According to PBEsol, a two-dimensional (2D) nanosheet of TaNbSe$_2$S$_2$I$_4$ (in-plane uniaxial ε = +1.5%, ⊥ shortest lattice translation) has a unit-cell parameter a of 7.150 Å, a b lattice parameter of 11.75 Å, a mean nearest-neighbour (NN) spacing of 2.540 Å, a height difference Δz between the highest and lowest atoms of 4.362 Å, a distance from niobium to the closest atom in its first coordination shell of 2.477 Å and a maximum first-shell Nb–neighbour separation r$_{max}$ of 2.959 Å.
At the PBE level, Cu$_2$GaAlO$_4$ (P$\bar{3}$m1) shows a unit-cell parameter a of 2.948 Å, a unit-cell edge length c of 11.48 Å, a volumetric mass density of 5.529 g/cm^3, a mean nearest-neighbour (NN) spacing of 1.898 Å, a distance from copper to the closest atom in its first coordination shell of 1.871 Å and a maximum first-shell Cu–neighbour separation r$_{max}$ of 1.876 Å.
According to PBEsol, triphylite (lithium ferrophosphate) (+0.5% (001) biaxial strain) has a unit-cell parameter a of 10.28 Å, a b lattice parameter of 5.994 Å, a unit-cell edge length c of 4.665 Å, a volumetric mass density of 3.644 g/cm^3, a mean nearest-neighbour (NN) spacing of 1.697 Å and a distance from lithium to the closest atom in its first coordination shell of 2.082 Å. Measurements on LiFePO4 (Pnma) find a = 10.336, b = 6.006, c = 4.693 Å (293 K, diffraction, on the paper's own axes). Measurements on unstrained LiFePO4 (Pnma) find a density of 3.44 g/cm³.
According to PBEsol, ordered W$_{0.8}$Mo$_{0.2}$N (P$\bar{6}$m2) has a unit-cell parameter a of 2.846 Å, a unit-cell edge length c of 14.36 Å, a volumetric mass density of 14.86 g/cm^3, a mean nearest-neighbour (NN) spacing of 2.172 Å, a distance from nitrogen to the closest atom in its first coordination shell of 2.148 Å and a maximum first-shell N–neighbour separation r$_{max}$ of 2.208 Å.
According to PBEsol, NiCu$_5$ (C2/m) (-2.25% (001) biaxial strain) has a unit-cell parameter a of 4.241 Å, a b lattice parameter of 7.358 Å, a unit-cell edge length c of 4.382 Å, a volumetric mass density of 9.630 g/cm^3, a mean nearest-neighbour (NN) spacing of 2.445 Å and a distance from nickel to the closest atom in its first coordination shell of 2.450 Å.
At the r2SCAN level, rock salt potassium bromide (Fm$\bar{3}$m) (under an applied pressure of 1 GPa) shows a unit-cell parameter a of 6.490 Å, a volumetric mass density of 2.892 g/cm^3, a mean nearest-neighbour (NN) spacing of 3.245 Å, a distance from potassium to the closest atom in its first coordination shell of 3.245 Å, a maximum first-shell K–neighbour separation r$_{max}$ of 3.245 Å and a relative volume change of -5.279 %. When KBr (NaCl type, Fm-3m) at ambient pressure is measured, the density is 2.75 g/cm³ (293 K, X-ray). When KBr (rock salt, Fm-3m) at ambient pressure is measured, a = 6.59 Å (single crystal, X-ray diffraction).
According to PBE+D3(BJ), ReMo2WSe8 (Pmm2) has a unit-cell parameter a of 3.252 Å, a b lattice parameter of 12.75 Å, a unit-cell edge length c of 5.671 Å, a volumetric mass density of 8.433 g/cm^3, a mean nearest-neighbour (NN) spacing of 2.519 Å and a distance from tungsten to the closest atom in its first coordination shell of 2.528 Å.
According to PBE+D3(BJ), TiSSe (P$\bar{3}$m1) (under uniaxial strain of +2% in the [1$\bar{1}$00] direction) has a unit-cell parameter a of 3.460 Å, a unit-cell edge length c of 11.36 Å, a volumetric mass density of 4.532 g/cm^3, a mean nearest-neighbour (NN) spacing of 2.476 Å, a distance from titanium to the closest atom in its first coordination shell of 2.423 Å and a maximum first-shell Ti–neighbour separation r$_{max}$ of 2.543 Å.
At the r2SCAN level, Si5GeN8 (Pm) shows a unit-cell parameter a of 7.660 Å, a b lattice parameter of 2.934 Å, a unit-cell edge length c of 7.685 Å, a volumetric mass density of 3.603 g/cm^3, a mean nearest-neighbour (NN) spacing of 1.736 Å and an angle β between the conventional lattice vectors a and c of 119.8 deg.
At the PBEsol level, disodium tellurite (Pma2) shows a unit-cell parameter a of 10.60 Å, a b lattice parameter of 4.821 Å, a unit-cell edge length c of 3.707 Å, a volumetric mass density of 3.886 g/cm^3, a mean nearest-neighbour (NN) spacing of 2.032 Å and a distance from sodium to the closest atom in its first coordination shell of 2.283 Å.
According to PBEsol, RuNiAl2 (P4/mmm) (-2% biaxial strain in the (001) plane) has a unit-cell parameter a of 2.912 Å, a unit-cell edge length c of 5.769 Å, a volumetric mass density of 7.255 g/cm^3, a mean nearest-neighbour (NN) spacing of 2.510 Å, a distance from ruthenium to the closest atom in its first coordination shell of 2.523 Å and a maximum first-shell Ru–neighbour separation r$_{max}$ of 2.912 Å.
According to r2SCAN, ordered Sn$_{0.25}$Ge$_{0.75}$Se (C2/m) has a unit-cell parameter a of 13.40 Å, a b lattice parameter of 4.035 Å, a unit-cell edge length c of 7.085 Å, a volumetric mass density of 5.752 g/cm^3, a mean nearest-neighbour (NN) spacing of 2.752 Å and an angle β between the conventional lattice vectors a and c of 100.4 deg.
At the PBEsol level, NaLiNb$_2$O$_6$ (R3) (+2% (0001) biaxial strain) shows a unit-cell parameter a of 5.442 Å, a unit-cell edge length c of 13.65 Å, a volumetric mass density of 4.435 g/cm^3, a mean nearest-neighbour (NN) spacing of 1.966 Å, a distance from sodium to the closest atom in its first coordination shell of 2.363 Å and a maximum first-shell Na–neighbour separation r$_{max}$ of 2.533 Å.
According to PBEsol, RuCoNiSi$_6$ (Imm2) has a unit-cell parameter a of 3.786 Å, a b lattice parameter of 5.557 Å, a unit-cell edge length c of 11.50 Å, a volumetric mass density of 5.315 g/cm^3, a mean nearest-neighbour (NN) spacing of 2.324 Å and a distance from nickel to the closest atom in its first coordination shell of 2.331 Å.
According to r2SCAN, TiPtSiGe (Pmc2$_1$) (+4.5% (001) biaxial strain) has a unit-cell parameter a of 3.530 Å, a b lattice parameter of 6.767 Å, a unit-cell edge length c of 5.616 Å, a volumetric mass density of 8.508 g/cm^3, a mean nearest-neighbour (NN) spacing of 2.510 Å and a distance from platinum to the closest atom in its first coordination shell of 2.420 Å.
According to PBE, Ga$_2$Al$_2$P$_3$As (Amm2) (under uniaxial strain of +2.4% in the [010] direction) has a unit-cell parameter a of 3.936 Å, a b lattice parameter of 8.060 Å, a unit-cell edge length c of 10.99 Å, a volumetric mass density of 3.441 g/cm^3, a mean nearest-neighbour (NN) spacing of 2.403 Å and a distance from aluminum to the closest atom in its first coordination shell of 2.393 Å.
According to PBE, Ca$_2$AlTaO$_6$ (P4/mmm) has a unit-cell parameter a of 3.911 Å, a unit-cell edge length c of 7.789 Å, a volumetric mass density of 5.354 g/cm^3 and a mean nearest-neighbour (NN) spacing of 2.058 Å.
According to PBE, MnGe4Se2Te3 (I4mm) (+1% uniaxial strain along [001]) has a unit-cell parameter a of 4.127 Å, a unit-cell edge length c of 29.72 Å, a volumetric mass density of 5.814 g/cm^3, a mean nearest-neighbour (NN) spacing of 2.789 Å, a distance from germanium to the closest atom in its first coordination shell of 2.618 Å and a maximum first-shell Ge–neighbour separation r$_{max}$ of 3.390 Å.
At the PBEsol level, In$_3$Ga$_2$AlN$_6$ (P3m1) (under uniaxial strain of -0.5% in the [0001] direction) shows a unit-cell parameter a of 3.338 Å, a unit-cell edge length c of 16.44 Å, a volumetric mass density of 6.230 g/cm^3, a mean nearest-neighbour (NN) spacing of 2.001 Å, a distance from nitrogen to the closest atom in its first coordination shell of 1.879 Å and a maximum first-shell N–neighbour separation r$_{max}$ of 2.164 Å.
According to r2SCAN+rVV10, WReSe$_4$ (P$\bar{6}$m2) (under an applied pressure of 6 GPa) has a unit-cell parameter a of 3.242 Å, a unit-cell edge length c of 12.34 Å, a volumetric mass density of 10.14 g/cm^3, a mean nearest-neighbour (NN) spacing of 2.508 Å and a mean Se-site bond distance (CN = 3) of 2.508 Å.
At the PBE level, ScBN$_2$ (Cm) (+1% (001) biaxial strain) shows a unit-cell parameter a of 15.04 Å, a b lattice parameter of 2.906 Å, a unit-cell edge length c of 5.756 Å, a volumetric mass density of 3.513 g/cm^3, a mean nearest-neighbour (NN) spacing of 1.714 Å and a distance from boron to the closest atom in its first coordination shell of 1.423 Å.
According to r2SCAN, Pd6GeSi2 (P-62m) (+0.5% uniaxial strain along [11-20]) has a unit-cell parameter a of 6.546 Å, a unit-cell edge length c of 3.510 Å, a volumetric mass density of 9.752 g/cm^3, a mean nearest-neighbour (NN) spacing of 2.478 Å, a distance from germanium to the closest atom in its first coordination shell of 2.507 Å and a maximum first-shell Ge–neighbour separation r$_{max}$ of 2.604 Å.
At the PBE level, Cd$_3$CTe (Pmmm) (under an applied pressure of 1 GPa) shows a unit-cell parameter a of 3.804 Å, a unit-cell edge length c of 7.030 Å, a volumetric mass density of 6.808 g/cm^3, a mean nearest-neighbour (NN) spacing of 2.438 Å and a relative volume change of -1.953 %.
At the rev-vdW-DF2 level, ReMo2WS8 (Pmm2) shows a unit-cell parameter a of 3.155 Å, a b lattice parameter of 12.33 Å, a unit-cell edge length c of 5.491 Å, a volumetric mass density of 6.360 g/cm^3 and a mean nearest-neighbour (NN) spacing of 2.403 Å.